Simulation summary

- AlB₅Sb₆ (Amm2, no. 38): PET-MAD-S 1.6+D3(BJ) (machine-learned potential) volume 23.9 Å³/atom
- ordered Ga₀.₇₅Al₀.₂₅N (Pm, no. 6): r2SCAN meta-GGA volume 11.1 Å³/atom
- PdAuAgIn (F4̄3m, no. 216), (111) plane strained biaxially by +1.5%: MACE-MPA-0 (machine-learned potential) volume 18.4 Å³/atom
- InGaSe2 (R3m): PBE+D3(BJ) volume 26.7 Å³/atom
- CaMgCl₄ (C2/m, no. 12), C2/m ordering, 67% unlike pairs: PBE+D3(BJ) volume 24.9 Å³/atom
- LiMg₃Gd₄Cd₄ (Amm2, no. 38): PBE+U volume 25.0 Å³/atom
- InBi (P4/nmm, no. 129), (001) plane strained biaxially by +1.5%: PET-OMAD-S (machine-learned potential) volume 29.3 Å³/atom; vs lab value: unstrained InBi (P4/nmm): volume 29.88 Å³/atom (diffraction)
- VTaC2 (R-3m), +2% biaxial strain in the (10-10) plane: GGA-PBE volume 10.5 Å³/atom
- ThCr2Si2-type LaCo2P2 (I4/mmm): PET-OMat-S (machine-learned potential) volume 15.9 Å³/atom
- GeSi9 (R3m), +0.8% uniaxial strain along [0001]: GGA-PBEsol volume 20.4 Å³/atom
- MoOS (P4/nmm, no. 129): DFT-LDA (remark: doubtful: it relaxed to a cell whose proportions differ from the given one's by over 8%) volume 13.2 Å³/atom
- ordered Co₂Hf₀.₅Zr₀.₅Si₂ (C2/m, no. 12), (001) plane strained biaxially by -2.4%: GGA-PBE volume 13.1 Å³/atom
- Li2TaSbO6 (R3), +2.4% biaxial strain in the (11-20) plane: SevenNet-0 (machine-learned potential) volume 11.1 Å³/atom
- TaSiC₂ (P3m1, no. 156), (0001) plane strained biaxially by +1%: PET-OMAD-S (machine-learned potential) volume 12.4 Å³/atom
- Hf2Zr3TaN6 (P3m1): GGA-PBE volume 11.7 Å³/atom
- AgLiH₂O₂ (Pm, no. 6), P = 16 GPa: RPBE volume 8.7 Å³/atom
- tetrataenite (FeNi), (001) plane strained biaxially by -1%: PET-OMat-S (machine-learned potential) volume 11.1 Å³/atom; vs lab value: unstrained FeNi (P4/mmm): volume 11.49 Å³/atom (diffraction)
- Ti₂Pt₃Se₁₀ (P3̄m1, no. 164), (0001) plane strained biaxially by +2.4%: GFN1-xTB (tight binding) volume 19.2 Å³/atom
- Mg3SeTe2 (Imm2): DFT-LDA volume 29.7 Å³/atom
- Heusler LiAg₂In: r2SCAN meta-GGA volume 17.8 Å³/atom; vs lab value: volume 17.72 Å³/atom (diffraction)
- ordered In₀.₂₅Al₀.₇₅P₀.₂₅As₀.₇₅ (Pm, no. 6), -1.6% [001] uniaxial strain: GGA-PBEsol volume 23.3 Å³/atom
- KLaZr2Se6 (P4/mmm), at 3 GPa: GGA-PBEsol volume 26.4 Å³/atom
- LuScSi₂O₇ (C2, no. 5), P = 4 GPa: SevenNet-0+D3(BJ) (machine-learned potential) volume 11.7 Å³/atom
- Nb (Im-3m): GFN1-xTB (tight binding) volume 19.1 Å³/atom; vs lab value: volume 18.07 Å³/atom (diffraction)